Calculated properties

[DFT-r2SCAN] ordered Cd0.75Zn0.25O (#215): computed bandgap energy = 0.20 eV; vs measured: Cd0.75Zn0.25O (alloy, Fm-3m): optical gap = 2.8 eV
[DFT-HSE06] Sc2GeSnO6 (#146): computed bandgap energy = 3.24 eV
[DFT-HSE06] W2Mo2SiGe7 (I4mm): computed bandgap energy = 0.00 eV
[DFT-HSE06] Ba2SrZr3O9 (#156), on the lattice of Ba2SrTi3O9: computed bandgap energy = 5.12 eV
[GW (G₀W₀@PBEsol)] CrVO4-type InPO4: computed bandgap energy = 5.02 eV; vs measured: band gap = 4.5 eV (orthorhombic)
[rev-vdW-DF2] Ca4Pd4ZnAg (C2/m): computed bandgap energy = 0.00 eV
[MS2] KLaTe2 (#160): computed bandgap energy = 1.89 eV
[HSE12s] PdPt5Cu2 (#139): computed bandgap energy = 0.00 eV
[N12-SX] Ni2In (Fd-3m): computed bandgap energy = 0.00 eV
[GW (G₀W₀@PBEsol)] delafossite YCuO2 (#166): computed bandgap energy = 4.00 eV; vs measured: YCuO2 (phase not stated): optical gap = 3.5 eV
[DFT-HSE06] MgTa2C (R3m): computed bandgap energy = 0.00 eV
[DFT-HSE06] K2TaBiO6 (#225): computed bandgap energy = 2.34 eV
[HISS] WAgNi4 (#216): computed bandgap energy = 0.00 eV
[DFT-HSE06] K2Cu2SeS (#12): computed bandgap energy = 1.46 eV
[MS-B86bl] AgSb3O6 (#10): computed bandgap energy = 1.13 eV
[DD-RSH-CAM] CuAlSnSe4 (#82): computed bandgap energy = 2.14 eV; vs measured: CuAlSnSe4 (tetragonal): band gap = 1.9 eV
[DFT-r2SCAN] Al4SbN3 (#4): computed bandgap energy = 1.97 eV
[r2SCAN+D3(BJ)] CaScZn4 (#47), -2% biaxial strain in the (001) plane: computed bandgap energy = 0.00 eV
[DFT-HSE06] MgZnSe2 (R-3m), -3.6% biaxial strain in the (10-10) plane: computed bandgap energy = 1.09 eV
[DFT-HSE06] InAl2N3 (#44), +1% biaxial strain in the (010) plane, other dimensions held: computed bandgap energy = 2.85 eV
[GW (G₀W₀@PBE)] CaY2SnO6 (#146): computed bandgap energy = 5.24 eV
[DFT-PBEsol] BaCaIr2Ge6 (#38), at 3 GPa: computed bandgap energy = 0.00 eV
[mTASK] Ba2AlTaO6 (Fm-3m), at 4 GPa: computed bandgap energy = 4.88 eV
[DFT-PBEsol] NaAg4Br5 (#139), on the lattice of NaAg4Cl5: computed bandgap energy = 0.73 eV
[rev-vdW-DF2] Cu2ZnGeS2Se2 (#42) (remark: doubtful: the gap is so narrow that the bands may be crossed or inverted): computed bandgap energy = 0.08 eV; vs measured: Cu2ZnGeS2Se2 (alloy, I-4): band gap = 1.69 eV (film, external quantum efficiency edge)
[DFT-r2SCAN] In2CuO4 (#139): computed bandgap energy = 0.00 eV
[DFT-HSE06] Sr2Au (#58), +2.4% biaxial strain in the (010) plane: computed bandgap energy = 0.00 eV
[DFT-HSE06] InAlP2 (I-42d), -3% biaxial strain in the (001) plane: computed bandgap energy = 2.27 eV; vs measured: Al0.5In0.5P (alloy, F-43m): smallest direct gap = 2.61 eV (film, 6e+17 carriers per cm³, p-type cladding layer in laser structure, photoreflectance)
[DFT (LDA)] La4Ag3Zn (#123), at 2 GPa: computed bandgap energy = 0.00 eV
[HSE06+D3(BJ)] CuSiS3 (Pmma): computed bandgap energy = 0.00 eV
[DFT-r2SCAN] KMgBiBr6 (#149): computed bandgap energy = 3.85 eV
[B3LYP] Cd3Zn3Se5Te (#156): computed bandgap energy = 1.59 eV